Compound	Symmetry	Case	Method	Remark	Result	experimental value
F5K2Sc	P4/mmm	-	r2SCAN	-	atomic volume 18.6 A^3/atom	-
In4MgO8Zn	R3m	-	PBEsol	-	bulk modulus B0 149 GPa	-
CuTa3Zn2	P4/mmm	-	PBEsol	-	elastic constant C33 242.8 GPa; elastic constant C44 127.2 GPa; VRH Poisson's ratio 0.317; longitudinal sound speed in the polycrystalline material 4.580 km s⁻¹; speed of sound (shear waves, polycrystal) 2.370 km s⁻¹; Debye temperature from elastic constants 319.2 K	-
Ba2O6SrW	Fm-3m	in the unit cell of Ba2SrSeO6	HSE06	-	theoretical direct band gap 4.502 eV	-
S2SeY2	C2/c	-	PBEsol	-	effective mass of electrons 0.42 m_e	-
TiRhCu	I4mm	-	r2SCAN	-	ΔHf -0.52 eV atom⁻¹	-
CoRh2Ti3	P4/mmm	-	LDA (VWN)	-	N(E) within ~0.4 eV of EF 1.247 states/eV per atom; maximum local spin moment 0.000 Bohr magnetons	-
NbNiSn	F-43m	-	TPSS	-	theoretical energy band gap 0.00 eV	-
LuMo5	P4/mmm	+1% uniaxial strain along [100], other dimensions held	PET-OMAD-S (machine-learned potential)	without LO-TO splitting	highest Γ-point phonon frequency 248 cm⁻¹	-
Sc3SnO	Pm-3m	-	LDA	-	VRH Poisson's ratio 0.328; longitudinal sound speed in the polycrystalline material 5.755 km s⁻¹; speed of sound (shear waves, polycrystal) 2.914 km s⁻¹; Debye temperature from elastic constants 383.2 K	-
WNbFe	Imma	-	HISS	-	N(E) within ~0.2 eV of EF 0.394 states/eV per atom; spin polarisation near the Fermi level -1.66 %; maximum local spin moment 2.717 Bohr magnetons	-
LiI (lithium iodide)	P-3m1	-	HSE06+D3	-	lowest zone-centre optic mode frequency (negative when imaginary) 44.69 cm⁻¹	-
AlInPdRu	F-43m	-	PET-OMat-S (machine-learned potential)	-	bulk modulus B0 156 GPa	-
Al4BSb5	I-4	-	HSE06	-	theoretical direct band gap 2.120 eV	-
SrPbO3 (strontium metaplumbate)	I4/mcm	-	PBEsol	-	atomic volume 14.7 A^3/atom	SrPbO3 (Pnma): volume = 14.54 Å³/atom (diffraction)
Ag4AuSn	C2	-1.2% uniaxial strain along [001]	r2SCAN	-	atomic volume 18.2 A^3/atom	-